Simulation summary

1. CaZnTa2N2O4 in No. 121: r2SCAN+D3(BJ) mean atomic volume 11.6 Å³/atom
2. HfTiAu2 in No. 99: r2SCAN+SOC mean atomic volume 18.0 Å³/atom
3. AuIn2 in No. 225, ε_biax = +1% in the (110) plane: PBEsol+D3 mean atomic volume 22.7 Å³/atom; vs experiment: unstrained AuIn2 (Fm-3m): volume 22.91 Å³/atom (diffraction)
4. VCrIr3Mn3 in No. 187, +1% uniaxial strain parallel to [11-20]: DFT-PBEsol mean atomic volume 12.3 Å³/atom
5. Y2In2Se5S in Cm: rVV10 mean atomic volume 28.9 Å³/atom
6. Na3Sr3P2Sb in P-62m: mBEEF mean atomic volume 27.3 Å³/atom
7. Y3PdAl5 in No. 189: rSCAN mean atomic volume 20.6 Å³/atom
8. Ge4C in No. 160, ε_biax = +2% in the (0001) plane: DFT-HSE06 mean atomic volume 19.0 Å³/atom
9. CaCuIn2 in No. 63, under an applied pressure of 2 GPa: DFT-HSE06 mean atomic volume 21.8 Å³/atom; vs experiment: CaCuIn2 (Cmcm) at ambient pressure: volume 22.09 Å³/atom (diffraction)
10. SnS2 in Fd-3m: optB88-vdW mean atomic volume 23.9 Å³/atom
11. beta-AuSe in C2/m: optB88-vdW mean atomic volume 23.7 Å³/atom; vs experiment: volume 23.02 Å³/atom (diffraction)
12. Sn2Bi2S5 in No. 8: SevenNet-l3i5 (machine-learned potential) mean atomic volume 27.8 Å³/atom
13. Hg5S4Te in No. 156: DFT-r2SCAN mean atomic volume 27.8 Å³/atom
14. cubic antiperovskite Ca3GeO in No. 221, under an applied pressure of 2 GPa: DFT-HSE06 mean atomic volume 20.5 Å³/atom; vs experiment: Ca3GeO (Pm-3m) at ambient pressure: volume 21.14 Å³/atom (diffraction)
15. alpha′-Ag3In in Pm-3m: r2SCAN+SOC mean atomic volume 18.3 Å³/atom; vs experiment: volume 17.79 Å³/atom (diffraction)
16. silicon (Si) in No. 11, under an applied pressure of 8 GPa: DFT-r2SCAN mean atomic volume 19.2 Å³/atom; vs experiment: Si (Fd-3m) at ambient pressure: volume 20.02 Å³/atom (300 K, diffraction)
17. Sc4TiO4 in No. 87: DFT-r2SCAN mean atomic volume 11.9 Å³/atom
18. SrLu2S2H4 in No. 139, +0.5% uniaxial strain parallel to [100]: AM05 mean atomic volume 14.2 Å³/atom
19. AuCu in No. 221: DFT-HSE06 mean atomic volume 14.8 Å³/atom; vs experiment: AuCu (P4/mmm): volume 14.39 Å³/atom (diffraction)
20. InGaPAs in No. 6: DFT-r2SCAN mean atomic volume 24.2 Å³/atom
21. Zr3MoAu2 in P4/mmm: PET-OMat-S (machine-learned potential) mean atomic volume 19.7 Å³/atom
22. AlB2N3 in No. 156, under an applied pressure of 5 GPa: DFT (LDA) mean atomic volume 7.1 Å³/atom
23. Ba4CaSe5 in R-3m: DFT-PBEsol mean atomic volume 33.0 Å³/atom
24. NiAs-type MgSe in P63/mmc: WC mean atomic volume 20.4 Å³/atom